[PBE] NbW3S7Se (P3m1), +1% uniaxial strain along [1-100]: density of states within about 0.4 eV of the Fermi level = 0.190 states/eV per atom
[PBEsol] In3GaN4 (Pm), +1% uniaxial strain along [010]: volume = 14 Å³/atom
[PBE] FePb2TaO6 (Fm-3m, no. 225), uniaxial strain ε = -1% along [001] (remark: not the ground state): density = 9.834 g/cm³, mean distance to the nearest neighbour = 2.143 Å, shortest distance from O to its first shell of neighbours = 1.972 Å, longest distance from O to its first shell of neighbours = 2.022 Å, mean transverse strain = -1.642 %
[HSE06@PBE] WO2F2 (Pmc21, no. 26), -1% biaxial strain parallel to (100): calculated band gap = 3.5 eV
[r2SCAN] Sr2NbPbO6 (P4/mmm, no. 123): density of states at the Fermi level = 0.083 states/eV per atom
[rev-vdW-DF2] RuCuTi2 (P4/mmm, no. 123): density of states within about 0.2 eV of the Fermi level = 0.972 states/eV per atom, mean Fermi velocity = 2.643 10⁵ m/s
[LDA] MoIrCoNi (Pmmm): formation energy = -0.1 eV/atom
[PBE+D3(BJ)] In2GaAl3N6 (Cm, no. 8), uniaxial strain ε = -1.2% along [100]: calculated smallest direct gap = 1.698 eV
[r2SCAN] NbSSe, sheet, -0.75% uniaxial strain in its plane, at right angles to a shortest lattice vector (remark: doubtful): work function = 5.8 eV
[PBE] ordered LiTa0.5Nb0.5O3 (R3, no. 146), -1% biaxial strain parallel to (0001): hole mass (harmonic mean over directions) = 1.862 m_e, energy relative to the unstrained cell = 1.768 meV/atom, mean in-plane stress, positive in tension = -2.284 GPa
[PBE] Tb3Mn6GeSi2 (P63/mmc, no. 194): formation energy = -0.3 eV/atom
[PBE+U] CaV2GeO6 (Cc, no. 9): largest spin moment on one atom = 1.960 μB
[MACE-MPA-0 (machine-learned potential)] CdIn2Se4 (I-42m), +1.2% biaxial strain in the (001) plane: volume = 31 Å³/atom
[PBE] TaNb2N3 (P2/m, no. 10) (remark: doubtful: it includes the strain energy of another functional's geometry): formation energy = -1.0 eV/atom
[PBEsol] ordered Ge1.5Sn1.5N4 (R-3m, no. 166), +2% biaxial strain parallel to (11-20) (remark: doubtful: the gap is so narrow that the bands may be inverted): mean electron effective mass = 0.11 m_e
[LDA] PbSi3C2Ge2 (P3m1, no. 156): density of states within about 0.2 eV of the Fermi level = 0.171 states/eV per atom
[PBE] Ge2Si3 (R-3m), +3% biaxial strain in the (11-20) plane: energy relative to the unstrained cell = 20.42 meV/atom, mean in-plane stress, positive in tension = 4.894 GPa
[HSE06] TiPb2O6 (C222, no. 21): calculated band gap = 2.9 eV
[PBEsol] PbHf2SiO8 (Imm2, no. 44): hole mass (harmonic mean over directions) = 1.782 m_e
[PBEsol] ordered Sn0.3Si0.7 (R3m, no. 160), uniaxial strain ε = +1% along [11-20]: density of states within about 0.2 eV of the Fermi level = 0.066 states/eV per atom, energy relative to the unstrained cell = 0.676 meV/atom, uniaxial stress, positive in tension = 0.947 GPa
[r²SCAN+SOC] SiWO5 (I4mm, no. 107): calculated smallest direct gap = 1.981 eV
[PBE] B20 RuGe: shear modulus (Hill average) = 77.60 GPa, Young's modulus (Hill average) = 202.3 GPa, elastic constant C11 = 232.8 GPa, elastic constant C12 = 140.7 GPa, elastic constant C44 = 110.0 GPa
[PBEsol] NaZn2Ge2 (I4/mmm, no. 139), uniaxial strain ε = +2% along [001]: lattice constant a = 4.154 Å, lattice constant c = 10.93 Å, density = 5.266 g/cm³, mean distance to the nearest neighbour = 2.657 Å, shortest distance from Na to its first shell of neighbours = 3.191 Å, longest distance from Na to its first shell of neighbours = 3.432 Å
[MACE-MPA-0 (machine-learned potential)] RuAl2 (I4/mmm, no. 139), uniaxial strain ε = -0.5% along [100] (remark: without LO-TO splitting): highest zone-center phonon frequency = 420 cm-1
[PBEsol] GaP: Poisson's ratio (Hill average) = 0.258, Vickers hardness (empirical estimate) = 7.593 GPa, longitudinal speed of sound in a polycrystal = 6.163 km/s, transverse speed of sound in a polycrystal = 3.522 km/s, elastic Debye temperature = 424.9 K; vs experiment: Poisson's ratio 0.31 (single crystal), Knoop hardness 9.45 GPa (25 g load, varies by ±1550 MPa with indenter orientation), longitudinal speed of sound 6.32 km/s (298 K), transverse speed of sound 3.75 km/s, Debye temperature 445 K (zincblende)
[HSE06@PBE] SnPbSi2O8 (Imm2), at 5 GPa: calculated smallest direct gap = 3.257 eV
[r2SCAN] β-Mg3As2 (P-3m1) (remark: without LO-TO splitting): highest zone-center phonon frequency = 292 cm-1
[GW (G0W0 from PBE)] WZ InP: calculated band gap = 1.0 eV; vs experiment: InP (P63mc): band gap 1.42 eV (nanostructure, 300 K, photoluminescence)
[PET-MAD-S 1.6 (machine-learned potential)] Zr2TiSnS8 (C2/m, no. 12): volume = 23 Å³/atom
[PET-MAD-S 1.6 (machine-learned potential)] ordered ZnGe0.5Si0.5N2 (Pc, no. 7): lowest optical phonon at the zone centre (negative if imaginary) = 138.5 cm⁻¹
[PBEsol] wurtzite InSb (P63mc, no. 186) (remark: doubtful): elastic constant C44 = 16.12 GPa, Poisson's ratio (Hill average) = 0.311, Vickers hardness (empirical estimate) = 2.826 GPa, longitudinal speed of sound in a polycrystal = 3.493 km/s, transverse speed of sound in a polycrystal = 1.830 km/s, elastic Debye temperature = 186.0 K; vs experiment: InSb (F-43m): Poisson's ratio 0.298 (isotropic average of measured elastic constants), longitudinal speed of sound 3.7 km/s, transverse speed of sound 1.91 km/s (293 K); InSb (zincblende, F-43m): microindentation hardness 217 kgf/mm² (polycrystal), Debye temperature 200 K (from elastic constants)
[PBE] Ba3Mo2O7 (I4/mmm, no. 139), (110) biaxial strain, ε_∥ = -3%, ε_⊥ = 0: density of states within about 0.4 eV of the Fermi level = 0.344 states/eV per atom